Cd3S2Se (space group P-3m1), (11-20) surface, 7.7 Å film; DFT-LDA; VBM depth below vacuum 5.30 eV
BiSb3Se3Te3 (space group Cm, #8), ultrathin sheet, 1L; PBEsol+D3(BJ) (remark: doubtful); VBM depth below vacuum 5.57 eV
zinc blende aluminium phosphide (space group F-43m, #216), (110)-oriented surface, 5.8 Å thick; DFT (PBE); VBM depth below vacuum 5.58 eV
SSeW (space group P-3m1, #164), ultrathin sheet, 1L; DFT-LDA (remark: doubtful); VBM depth below vacuum 5.74 eV
MgS3Zn2 (space group Cm, #8), (010)-oriented surface, 11.5 Å thick; SCAN; VBM depth below vacuum 6.23 eV
t-hafnia, (100)-oriented surface, 3.6 Å thick; DFT (PBE); VBM depth below vacuum 6.29 eV
Al2GaIn3Se6, ultrathin sheet; HSE06 hybrid DFT (remark: doubtful); VBM depth below vacuum 6.62 eV
GeSi (space group P3m1, #156), (11-20)-oriented surface, 4.0 Å slab, dangling bonds saturated with H; DFT (PBE); VBM depth below vacuum 5.04 eV
perovskite strontium stannate (space group Pnma, #62), (100)-oriented surface, 5.8 Å thick; DFT (PBE); VBM depth below vacuum 5.13 eV [measured: SrSnO3 (Pnma): ionisation energy = 7.923 eV (film, 11 nm, in situ UPS)]
Al2GaInN4 (space group Cm, #8), (010)-oriented surface, 4.9 Å thick; DFT (PBE); VBM depth below vacuum 5.28 eV
Ag2BaS2 (space group P-3m1, #164), (10-11)-oriented surface, 13.5 Å thick; HSE06@PBE; VBM depth below vacuum 5.61 eV
InS2Sb3Se3Te, ultrathin sheet; HSEsol (remark: doubtful); VBM depth below vacuum 5.74 eV
AlHO2, ultrathin sheet; DFT (PBEsol); VBM depth below vacuum 5.71 eV
gamma-InSe (space group R3m), sheet, 1 layer; r2SCAN+D4; VBM depth below vacuum 6.30 eV
Al2GaInP4 (space group R3m, #160), (11-20)-oriented surface, 3.9 Å thick; DFT (PBE); VBM depth below vacuum 5.98 eV
CdSb2 (space group Pna2_1, #33), (100)-oriented surface, 11.3 Å thick; DFT (PBE); VBM depth below vacuum 4.40 eV